DFT results

lead titanium oxide (R3m, #160) was studied in DFT (LDA), where its atomic volume equals 11.9 Å³/atom. Measurements on PbTiO3 (P4mm) find a volume of 12.63 Å³/atom (diffraction).
Within MACE-MPA-0+D3(BJ) (machine-learned potential), InGa<sub>5</sub>PAs<sub>5</sub> (Cm, #8) (+1.5% biaxial strain in the (010) plane) is found to have an atomic volume of 23.8 Å³/atom.
Within rev-vdW-DF2, WMoS3Se (P3m1) (-0.8% biaxial strain in the (0001) plane) is found to have an atomic volume of 18.4 Å³/atom.
Within DFT-PBEsol, PdNi3Ge2Si2 (Pm) (+0.8% biaxial strain in the (100) plane) is found to have an atomic volume of 13.3 Å³/atom.
Within DFT (LDA), CdCuF<sub>4</sub> (P4/mmm, #123) (remark: not the ground state) is found to have an atomic volume of 11.1 Å³/atom. As measured, CdCuF4 (I4/mcm) has a volume of 12.21 Å³/atom (293 K, diffraction).
Within PET-OMat-S (machine-learned potential), ScCd<sub>3</sub>C (Pm-3m, #221) is found to have an atomic volume of 20.4 Å³/atom.
Within PBE+D3(BJ), SnPtS4 (P2/m) (at 4 GPa) is found to have an atomic volume of 18.4 Å³/atom.
bcc elemental antimony was studied in DFT (LDA), where its atomic volume equals 26.0 Å³/atom. In the lab, Sb (R-3m) shows a volume of 29.99 Å³/atom (78 K, diffraction).
Within Stillinger-Weber (force field), HgCd<sub>2</sub>S<sub>2</sub>Se (Imm2, #44) is found to have an atomic volume of 25.9 Å³/atom.
Within LAK, clausthalite (lead(II) selenide) (-0.5% biaxial strain in the (111) plane) is found to have an atomic volume of 31.5 Å³/atom. In the lab, unstrained PbSe (Fm-3m) shows a volume of 28.67 Å³/atom (298 K, diffraction).
Within DFT (LDA), GaAlPAs (P3m1, #156) is found to have an atomic volume of 21.2 Å³/atom.
CoNi<sub>2</sub>Al<sub>3</sub> (P2<sub>1</sub>/m, #11) was studied in DFT-PBE, where its atomic volume equals 12.0 Å³/atom.
Ga5InN6 (P4/mmm) was studied in PET-MAD-S 1.6 (machine-learned potential), where its atomic volume equals 10.0 Å³/atom.
HfTiN<sub>2</sub> (P4/mmm, #123) (-1% biaxial strain in the (001) plane) was studied in revPBE, where its atomic volume equals 10.8 Å³/atom.
GaAlO<sub>3</sub> (R3m, #160) (+1.6% biaxial strain in the (11-20) plane) was studied in MACE-MPA-0 (machine-learned potential), where its atomic volume equals 10.0 Å³/atom.
VO2 (Fm-3m) was studied in r2SCAN+rVV10, where its atomic volume equals 8.7 Å³/atom. Experiment gives VO2 (P21/c) a volume of 9.79 Å³/atom (diffraction).
Within DFT-r2SCAN, RuNiGe<sub>4</sub> (R-3m, #166) is found to have an atomic volume of 16.0 Å³/atom.
Within DFT-PBE, cubic zirconium monophosphide is found to have an atomic volume of 18.5 Å³/atom. In the lab, it shows a volume of 18.30 Å³/atom (diffraction).
Within PET-OMat-S (machine-learned potential), Hg<sub>2</sub>ZnSe<sub>2</sub>Te (Immm, #71) is found to have an atomic volume of 24.3 Å³/atom.
Within DFT-PBEsol, Sn2GeSiO8 (I-4) (+0.75% biaxial strain in the (100) plane) is found to have an atomic volume of 10.2 Å³/atom.
Zn2SeTe (P3m1) was studied in DFT-PBE, where its atomic volume equals 26.6 Å³/atom.
Sr2ZrSnO6 (P4/mmm) was studied in AM05, where its atomic volume equals 13.8 Å³/atom.
HfNb<sub>2</sub>N<sub>3</sub> (P2/m, #10) (at 5 GPa) was studied in WC, where its atomic volume equals 10.8 Å³/atom.
Within DFT-PBE, titanium(II) oxide (P-6m2, #187) is found to have an atomic volume of 9.8 Å³/atom. In the lab, TiO (Fm-3m) shows a volume of 9.89 Å³/atom (diffraction).
Within optB88-vdW, demicheleite-(Cl) (bismuth sulfide chloride) (+1.5% uniaxial strain along [001]) is found to have an atomic volume of 26.9 Å³/atom. As measured, unstrained BiSCl (Pnma) has a volume of 25.33 Å³/atom (diffraction).
LaHfCoAu (Amm2) was studied in MACE-MPA-0 (machine-learned potential), where its atomic volume equals 21.1 Å³/atom.
Within DFT-PBEsol, InC (P6<sub>3</sub>mc, #186) is found to have an atomic volume of 16.6 Å³/atom.
Within DFT-PBEsol, Al<sub>4</sub>PAs<sub>3</sub> (Pmm2, #25) (+1% biaxial strain in the (001) plane) is found to have an atomic volume of 22.5 Å³/atom.
Within DFT-PBE, TbCoIn<sub>2</sub>Ga<sub>2</sub> (Cmcm, #63) is found to have an atomic volume of 20.1 Å³/atom.
Within PBE+D3(BJ), NbWMo2Se8 (P3m1) (at 6 GPa) is found to have an atomic volume of 18.4 Å³/atom.
YGaAl<sub>4</sub>N<sub>6</sub> (Cm, #8) (+4.5% biaxial strain in the (100) plane) was studied in DFT-PBEsol, where its atomic volume equals 11.9 Å³/atom.
B<sub>6</sub>P<sub>5</sub>As (Cm, #8) was studied in DFT-r2SCAN, where its atomic volume equals 12.0 Å³/atom.